Calculated properties

| Formula | Space group | Case | Functional | Remark | Result | measured |
|---|---|---|---|---|---|---|
| silver gallium selenide (AgGaSe₂) | P-4m2 | +2.4% [110] uniaxial strain, lateral dimensions fixed | LAK | - | computed bandgap 0.48 eV | unstrained AgGaSe2 (I-42d): band gap 1.8 eV |
| Zn₃Ni₃Ge | R-3m | - | vdW-DF-C09 | - | E_form -0.22 eV/atom | - |
| InPt₂TiSr | I-4m2 | using the SrTiPt₂Al cell parameters | DFT-HSE06 | without LO-TO splitting | top zone-centre optical mode 238 cm⁻¹ | - |
| AlYLaMg | F-43m | - | SCAN | - | density of states within about 0.2 eV of the Fermi energy 0.605 states/eV per atom; Fermi velocity averaged over the Fermi surface 3.182 10⁵ m/s | - |
| Cu₂Be | I4/mmm | using the BeAu₂ cell parameters | LAK | - | density of states within about 0.2 eV of the Fermi energy 0.360 states/eV per atom; Fermi velocity averaged over the Fermi surface 7.891 10⁵ m/s | - |
| RhLi₂O₂F | P-3m1 | - | SOGGA11 | without LO-TO splitting | top zone-centre optical mode 582 cm⁻¹ | - |
| Pt₃Mo | Pm-3m | - | DFT-PBEsol | - | total magnetic moment per atom 0.40 Bohr magnetons per atom | - |
| InGaAlN3 | P63mc | - | r2SCANh | - | computed smallest direct gap 2.005 eV | - |
| ZrTi₂C | C2/m | - | DFT-HSE06 | - | minimum optical phonon frequency ω_min at the Γ point (imaginary modes negative) -45.09 cm⁻¹ | - |
| Pb₃S₂BrCl | Cm | - | DFT-r2SCAN | - | average high-frequency dielectric constant 6.275; long-wavelength refractive index n_∞ averaged over polarisation directions 2.505 | - |
| SnNa₂STe₂ | P3m1 | - | PET-OMAD-S (machine-learned potential) | - | elastic stiffness coefficient c11 41.73 GPa; elastic stiffness coefficient c12 33.85 GPa; elastic stiffness coefficient c13 21.01 GPa; elastic stiffness coefficient c33 52.21 GPa; elastic stiffness coefficient c44 18.85 GPa | - |
| Cu₂V₂C | R-3m | - | DFT-HSE06 | - | minimum optical phonon frequency ω_min at the Γ point (imaginary modes negative) 96.66 cm⁻¹ | - |
| NaAgS | Cmme | - | MACE-MPA-0 (machine-learned potential) | - | bulk modulus B_0 29 GPa | - |
| Sr2Pd | I4/mmm | - | DFT-PBEsol | - | E_form -0.36 eV/atom | - |
| RuLaK₂O₆ | Fm-3m | - | r2SCAN+rVV10 | doubtful: it includes the strain energy of another functional's geometry | E_form -1.97 eV/atom | - |
| Rh3CuNi4 | P4/mmm | - | r2SCAN+SOC | - | computed bandgap 0.00 eV | - |
| cubic aluminum antimonide | - | (001)-plane biaxial strain: -2.4% | DFT-PBEsol | without LO-TO splitting | top zone-centre optical mode 324 cm⁻¹ | unstrained AlSb (F-43m): highest zone-centre phonon 319 cm⁻¹ (infrared reststrahlen reflectivity) |
| HfScY | I4mm | - | DFT-r2SCAN | doubtful | electrical resistivity at 300 K 144.7 μΩ-cm | - |
| Cr3Si-type SnMo₃ | - | +1.6% (110) biaxial strain, out-of-plane dimension fixed | DFT-PBEsol | without LO-TO splitting | top zone-centre optical mode 231 cm⁻¹ | - |
| GeSi₂ | I-4m2 | uniaxially strained by -1.2% along [001] | DFT-PBEsol | - | atomic volume 20.7 A^3/atom | - |
| NbTaSb₂O₁₀ | Amm2 | - | DFT-HSE06 | - | θ_D from elastic constants 340.4 K | - |
| MgZrN2 | R-3m | - | PET-OMAD-S (machine-learned potential) | - | max. Γ phonon freq. (computed cell) 625.2 cm⁻¹ | - |
| GaNi₄Y | Cmmm | - | MS1 | - | E_form -0.48 eV/atom | - |
| AsSe3S2F | P1 | - | rVV10 | doubtful: the cell and its end members may not have kept one structure | excess enthalpy over a mechanical mixture of P1 AsS₅F and P1 AsSe₅F 10.79 meV atom⁻¹ | - |